Simulation summary

We ran r2SCAN meta-GGA on TaNbC2 (C2/m) (-1.6% uniaxial strain along [001]) and found that its electronic density of states near the Fermi level (within about 0.2 eV) is 0.340 states/eV per atom, its E(ε) − E(0) is 4.476 meV per atom and its uniaxial stress (+ tensile, − compressive) is -8.034 GPa. We ran optB88-vdW on rocksalt HfC and found that its electronic density of states near the Fermi level (within about 0.2 eV) is 0.140 states/eV per atom, its Hill-averaged shear modulus GH is 185.8 GPa, its E_VRH is 444.4 GPa, its C11 is 521.1 GPa, its C12 is 104.7 GPa and its C44 is 172.2 GPa. Measurements on it find a shear modulus of 193 GPa (300 K), a Young's modulus of 424 GPa (rock salt), a C11 of 500 GPa (B1 NaCl, 298 K), a C12 of 114 GPa (B1 NaCl, 298 K) and a C44 of 180 GPa.